Within r²SCAN+D3(BJ), Cs2NaInCl6 (Fm-3m) is found to have a ΔHf of -2.04 eV per atom. AgAuS (P21/m) was studied in SevenNet-l3i5+D3(BJ) (machine-learned potential), where its compression modulus equals 39 GPa. Within r2SCAN meta-GGA, AuCuAl2O4 (P-6m2) is found to have a volume per atom of 10.5 Å^3/atom. Within HSE06 hybrid DFT, In4S2Te3Se (P1) (remark: without LO-TO splitting) is found to have a highest Γ-point phonon frequency of 343 cm⁻¹. Mg2HfZr3In6 (I4mm) was studied in DFT (PBEsol), where its volume per atom equals 21.4 Å^3/atom. cubic InN (+2.4% (001) biaxial strain, out-of-plane dimension fixed) was studied in PET-OMAD-S+D3(BJ) (machine-learned potential), where its energy relative to the unstrained structure equals 15.26 meV/atom and its mean in-plane stress σ∥ (positive = tensile) equals 6.329 GPa. Within HISS, Sr2Cu2CdO2S2 (I4/mmm) is found to have a computed band gap of 1.98 eV. In experiments on AuCu (P4/mmm), the volume is 14.39 Å³/atom (diffraction). Within AM05, L11-ordered AuCu is found to have a volume per atom of 14.4 Å^3/atom. Experiment gives Nb2O5 (amorphous) a band gap of 3.4 eV. B-Nb2O5 (C2/c) was studied in HSE06 hybrid DFT, where its computed band gap equals 4.07 eV. ZrCo2P2 (I4/mmm) was studied in DFT (PBEsol), where its volume per atom equals 12.4 Å^3/atom. Within HSE06 hybrid DFT, Cs2AcLaSe4 (P2/m) is found to have a transverse elastic wave velocity in the polycrystal of 1.849 km s⁻¹ and a θD from the mean sound velocity of 182.6 K. Within DFT (PBEsol), YSc2AlInN5 (Cm) is found to have a hole effective mass (harmonic mean over directions) of 0.643 mₑ, an isotropic shear modulus μ (Hill approximation) of 110.0 GPa, an aggregate Young's modulus Y (VRH) of 276.4 GPa, a highest zone-center phonon frequency of the computed cell of 635.7 cm⁻¹, a polycrystalline Poisson's ratio ν (Hill average) of 0.257 and a speed of sound (longitudinal, polycrystalline) of 7.745 km s⁻¹.